Compound  Space group  System  Theory  Remark  Result  observed
wolframite-type scandium tantalate  -  -  DFT (PBEsol)  -  heat of formation -3.29 eV per atom  -
Y3InN4  R-3m  -  SevenNet-0 (machine-learned potential)  -  C44 54.34 GPa; VRH Poisson's ratio 0.311; longitudinal wave velocity of the polycrystalline aggregate 5.919 km s⁻¹; S-wave velocity of the polycrystalline material 3.102 km s⁻¹; Θ$_{D}$ (elastic) 424.5 K  -
Cd2HgS3  P3m1  -  DFT (PBE)  -  volume per atom 26.3 Å³/atom  -
Pb$_{2}$CGe  R3m  -  DFT (PBE)  -  volume per atom 26.5 Å³/atom  -
SnGeSe$_{2}$  R$\bar{3}$m  uniaxial ε_[11$\bar{2}$0] = +3.6%, ε$_{⊥}$ = 0  DFT (PBEsol)  -  E$_{strained}$ − E$_{unstrained}$ 9.889 meV/atom; longitudinal stress in uniaxial tension (+) or compression (−) 3.554 GPa  -
potassium pertechnetate  I4$_{1}$/a  under 3 GPa  r2SCAN meta-GGA  -  length of lattice vector a 5.494 Å; lattice parameter c 12.23 Å; theoretical density 3.618 g/cm^3; mean NN distance 1.873 Å  KTcO4 (I41/a) at ambient pressure: a = 5.647, c = 12.91 Å
LiF  Fm-3m  at 5 GPa  DFT (PBEsol)  -  calculated direct band gap 9.752 eV  LiF (Fm-3m) at ambient pressure: band gap 14.2 eV
CsCl-type LuAu  -  under biaxial strain of +3% in the (001) plane  WC  -  ⟨v$_{F}$⟩ 7.023 10⁵ m/s; average in-plane stress (tensile positive) 4.035 GPa  -
Ba$_{2}$Hf$_{2}$N$_{3}$H$_{3}$  P$\bar{4}$m2  fixed Ba$_{2}$Hf$_{2}$N$_{3}$F$_{3}$ cell  LAK  -  calculated direct band gap 2.297 eV  -
hexagonal rubidium antimonide  P6$_{3}$/mmc  under biaxial strain of +2.4% in the (0001) plane  DFT (PBEsol)  -  ε$_{⊥}$ (normal to the (0001) plane) -0.625 %  -
TaCuAl$_{10}$  R$\bar{3}$  +1% uniaxial deformation along [0001]  DFT (PBEsol)  -  mean strain normal to the load axis -0.368 %  -
TaWN$_{2}$  Pmm2  under biaxial strain of -1.5% in the (100) plane  DFT (PBE)  -  length of lattice vector a 2.912 Å; unit-cell parameter b 2.869 Å; lattice parameter c 4.967 Å; theoretical density 15.72 g/cm^3; mean NN distance 2.202 Å; shortest bond length from W to its first coordination sphere 2.197 Å  -
MgAuGa  P$\bar{6}$2m  -  DFT (PBEsol)  -  heat of formation -0.25 eV per atom  -
CdSe  P63/mmc  -  DFT-LDA  -  DOS within ~0.2 eV of E$_{F}$ 0.019 states/eV per atom; energy relative to wurtzite 27.22 meV/atom  -
NiSnTa2O8  C2/m  -  DFT (PBE)  -  volume per atom 14.1 Å³/atom  -
AgBiPCl  Pmn2$_{1}$  +1.5% uniaxial deformation along [100]  PBE+D3(BJ)  -  E$_{strained}$ − E$_{unstrained}$ 0.897 meV/atom; longitudinal stress in uniaxial tension (+) or compression (−) 0.825 GPa  -
TiZrS$_{4}$  P$\bar{3}$m1  under biaxial strain of -1.2% in the (0001) plane  PBE+D3(BJ)  -  E$_{strained}$ − E$_{unstrained}$ 3.650 meV/atom; average in-plane stress (tensile positive) -2.101 GPa  -
Nb$_{2}$WMo$_{2}$  C2/m  +1.2% uniaxial deformation along [010]  PET-MAD-S 1.6 (machine-learned potential)  -  E$_{strained}$ − E$_{unstrained}$ 1.361 meV/atom; longitudinal stress in uniaxial tension (+) or compression (−) 2.194 GPa  -
HfVS$_{4}$  -  nanosheet  DFT (PBEsol)  -  net spin moment 0.17 Bohr magnetons per atom  -
CrAl$_{3}$  Pm$\bar{3}$m  fixed CrIr$_{3}$ cell  r2SCAN meta-GGA  -  lowest ω$_{opt}$(Γ) (< 0 if imaginary) 264.4 cm⁻¹  -
AgIn$_{2}$Bi  P4/mmm  -  PET-OMat-S (machine-learned potential)  -  volume per atom 26.4 Å³/atom  -
Hf$_{3}$IrSi$_{4}$  Pm  -  PET-OMat-S (machine-learned potential)  -  volume per atom 16.3 Å³/atom  -
TaTi$_{3}$Si$_{4}$  Pm  -  DFT-LDA  -  volume per atom 14.3 Å³/atom  -
Pb$_{2}$SeTe  C2/m  -  DFT-LDA  doubtful: it includes the strain energy of another functional's geometry  heat of formation -0.37 eV per atom  -
In$_{3}$GaSe$_{3}$S  -  nanosheet, strained +0.75% along both in-plane axes  DFT-LDA  -  conduction-band effective mass 0.18 m_e  -
HfZrN2  P-6m2  -  PET-OMat-S (machine-learned potential)  -  G$_{Hill}$ 141.2 GPa; Hill Young's modulus E$_{H}$ 353.1 GPa; ω$_{max}$(Γ) of the simulation cell 625.8 cm⁻¹; ΔE relative to the P3m1 configuration 0.916 meV/atom; VRH Poisson's ratio 0.250; longitudinal wave velocity of the polycrystalline aggregate 6.398 km s⁻¹  -
gallium antimonide  -  -  PBE0  -  calculated bandgap energy 1.34 eV  band gap 0.72 eV (sphalerite)
gallium nitride  -  -1% uniaxial deformation along [1$\bar{1}$00]  Stillinger-Weber (force field)  -  volume per atom 11.4 Å³/atom  unstrained GaN (P63mc): volume 11.52 Å³/atom (diffraction)
PdIrGe  P4/nmm  -  DFT (PBE)  -  ρ × λ parallel to the c axis 12.98 10⁻¹⁶ Ω m²  -
TiCrN  P3m1  -  PET-OMat-S (machine-learned potential)  -  G$_{Hill}$ 88.08 GPa; Hill Young's modulus E$_{H}$ 229.4 GPa; C11 386.5 GPa; C12 83.27 GPa; C13 107.2 GPa; C33 370.9 GPa  -
CSi9  I-4m2  -  r2SCAN meta-GGA  doubtful: it includes the strain energy of another functional's geometry  heat of formation 0.17 eV per atom  -
Mo6TlTe8  R-3  -  PET-OMat-S (machine-learned potential)  -  lowest ω$_{opt}$(Γ) (< 0 if imaginary) 31.33 cm⁻¹  -